Simulation summary

Crystal  Symmetry  System  Functional  Remark  Result  experimental value
CsSc3Os2Sn  I4/mmm  -  r²SCAN  the magnetic order is undecided  site magnetic moment (max.) 0.10 μB; net magnetization 0.02 T; absolute DOS spin polarization at E$_{F}$ 38 %  -
Fe$_{2}$MgO$_{4}$  #63  -  r²SCAN  -  shear modulus G 78 GPa; E-modulus 207 GPa  Fe2MgO4 (alloy, Fd-3m): shear modulus = 80.1 GPa (ultrasonics at 300 MPa)
CdHg$_{3}$Te$_{4}$  #215  -  r2SCAN+rVV10  -  volume 35 Å³/atom  -
NiCo$_{3}$  #194  (10$\bar{1}$0) slab  r²SCAN  -  work function φ 4.8 eV  -